{"formula": "OsNi4", "sg": "Immm", "xc": "PET-OMat-S (machine-learned potential)", "remark": "without LO-TO splitting", "highest zone-center phonon frequency [cm⁻¹]": 264}
{"formula": "GaBiTe2", "sg": "P-1", "xc": "DFT (r2SCAN)", "formation energy [eV per atom]": -0.11}
{"formula": "MgSnBi2", "sg": "I-42d", "xc": "DFT-PBEsol", "formation energy [eV per atom]": 0.03}
{"formula": "NbTaSi3C5", "sg": "P3m1", "case": "[1-100] axis strained uniaxially by -2%", "xc": "BEEF-vdW", "volume [Å³ per atom]": 11.9}
{"formula": "Zn3Hg2Cd3S8", "sg": "P3m1", "case": "[0001] axis strained uniaxially by -1.5%", "xc": "GLLB-SC", "calculated band gap [eV]": 1.61}
{"formula": "HgTe", "sg": "Pnma", "xc": "DFT (LDA)", "calculated band gap [eV]": 0.00, "lab value": "HgTe (F-43m): band gap 0 eV (a semimetal, at an unstated temperature)"}
{"formula": "C2H8CdN2O4Te2", "sg": "P21/c", "case": "pressure: 8 GPa", "xc": "B3PW91", "calculated smallest direct gap [eV]": 3.382}
{"formula": "Ir3Mg4", "sg": "R-3m", "xc": "PET-OMat-S (machine-learned potential)", "remark": "doubtful: it relaxed to a cell whose proportions differ from the given one's by over 8%", "lowest optical phonon at the zone centre (negative if imaginary) [cm⁻¹]": 58.65}